PtPdFe4B4 (space group P4/m) by HSE06 → volume 10 Å³/atom
Mg5SrSe2S4 (space group C2) by PBEsol → volume 20 Å³/atom
CaAg2 (space group C2/c) by PBEsol → volume 22 Å³/atom [expt.: CaAg2 (Imma): volume = 23.05 Å³/atom (diffraction)]
NiPdCoFe (space group P4mm) by EAM (force field) → volume 12 Å³/atom
Bi2AgSbTe4 (space group I4/mmm) by MACE-MPA-0 (machine-learned potential) → volume 32 Å³/atom
Hf6Co4Si3Ge3 (space group Amm2) by PBEsol → volume 15 Å³/atom
SnPbSSe (space group P21/m) by PBEsol → volume 26 Å³/atom
Sn12Ag2SrBa (space group I4/mmm) by r²SCAN → volume 30 Å³/atom
Y5P4Sb (space group R-3m) by PET-OMat-S (machine-learned potential) → volume 24 Å³/atom
Cu8Ru (space group C2/m) by HSE06 (remark: doubtful: a missing or small moment may come from starting with too little spin, or none) → volume 12 Å³/atom
Ag5Cu4 (space group I4/mmm) by PBEsol → volume 14 Å³/atom
PtCaGe (space group Imm2) by PBEsol → volume 19 Å³/atom [expt.: PtCaGe (Pnma): volume = 19.59 Å³/atom (diffraction)]
Cd2Ba4AsP3 (space group Cm) by HSE06 → volume 31 Å³/atom
Ni2RhNb (space group Pmmn) by r²SCAN → volume 13 Å³/atom
Sc2SbS (space group R3m) by PBEsol → volume 20 Å³/atom
Al2Cu2Ag3 (space group R3m) by r²SCAN → volume 15 Å³/atom
SnGeSeTe (space group Pm) by LDA → volume 25 Å³/atom
RhRuNbSc (space group F-43m) by r2SCAN+D3(BJ)-ATM → volume 16 Å³/atom
Ta2NbRu (space group Fm-3m) by r2SCAN+SOC → volume 17 Å³/atom
CoFeTaTi (space group F-43m) by EAM (force field) → volume 14 Å³/atom
Fe2CuSrF8 (space group Cmmm) by PET-OMat-S (machine-learned potential) (remark: doubtful: it relaxed to a cell whose proportions differ from the given one's by over 8%) → volume 14 Å³/atom
Ag6Eu2SrSi6 (space group Fmmm) by MACE-MPA-0 (machine-learned potential) → volume 20 Å³/atom
BaYF5 (space group Immm) by PET-MAD-S 1.6 (machine-learned potential) → volume 22 Å³/atom
W2Mo2TiHfO18 (space group I4mm) by HSE06 (remark: doubtful: the cells may be in different spin or electronic states, so their differences needn't come from the stated change) → volume 15 Å³/atom
HgAg2GeS2Te2 (space group Fmm2) by r²SCAN → volume 28 Å³/atom
Al4GaPAs4 (space group Imm2) by PBEsol → volume 22 Å³/atom
Ca2SiTeSe3 (space group Amm2) by mBEEF → volume 29 Å³/atom
InRbTe (space group P21/m) by r²SCAN → volume 40 Å³/atom
Ga2Al2PSb3 (space group Cm) by HSE06 → volume 27 Å³/atom
AlCa2Sr (space group P4/mmm) by SevenNet-0 (machine-learned potential) → volume 37 Å³/atom
AlAu4Mg2Sr (space group R-3m) by PBEsol → volume 20 Å³/atom
Bi2RhY (space group P4/nmm) by PET-MAD-S 1.6 (machine-learned potential) → volume 25 Å³/atom